Calculated properties

PBE gives monoclinic Si₂GeO₆ (C2, #5) a cell volume per atom of 13.6 Å³ per atom.
rev-vdW-DF2 gives O3-NaScO2 (R-3m) (+1.5% biaxial strain in the (0001) plane) a cell volume per atom of 12.0 Å³ per atom. Experiment gives unstrained NaScO2 (R-3m) a volume of 11.77 Å³/atom (diffraction).
PET-OMAD-S (machine-learned potential) gives NaTl-type LiAl a cell volume per atom of 15.8 Å³ per atom.
r2SCAN gives K2PtC2 (P-3m1) a cell volume per atom of 23.7 Å³ per atom.